- Ti3GeC2 (space group P6_3/mmc, No. 194): PET-OMAD, harmonic, on a structure that the potential relaxed and DFT didn't (remark: without LO-TO splitting) ω_max(Γ) 666 cm^-1 [experiment: highest zone-centre phonon = 664 cm⁻¹ (highest Raman-active mode, A1g, Raman spectroscopy)]
- zinc blende gallium(III) nitride (space group F-43m, No. 216): revPBE (remark: without LO-TO splitting) ω_max(Γ) 507 cm^-1 [experiment: highest zone-centre phonon = 552 cm⁻¹]
- Li3NiCoMnO6 (space group C2): revPBE+D3 (remark: without LO-TO splitting) ω_max(Γ) 584 cm^-1
- K3SbS4 (space group Cmc21): r2SCAN0 (remark: without LO-TO splitting) ω_max(Γ) 397 cm^-1 [experiment: highest zone-centre phonon = 390 cm⁻¹ (powder, Raman)]
- palmierite-type barium orthovanadate: HSEsol (remark: without LO-TO splitting) ω_max(Γ) 912 cm^-1
- indium(III) nitride (InN): rVV10 (remark: without LO-TO splitting) ω_max(Γ) 532 cm^-1 [experiment: InN (F-43m): highest zone-centre phonon = 457 cm⁻¹ (film, Raman scattering)]
- rock salt rubidium bromide (space group Fm-3m, No. 225): BEEF-vdW (remark: without LO-TO splitting) ω_max(Γ) 79 cm^-1 [experiment: RbBr (Fm-3m): highest zone-centre phonon = 88 cm⁻¹ (film, far-infrared transmission)]
- rubidium chlorate (RbClO3) (space group R3m, No. 160): AM05 (remark: it relaxed far from the starting structure; without LO-TO splitting) ω_max(Γ) 938 cm^-1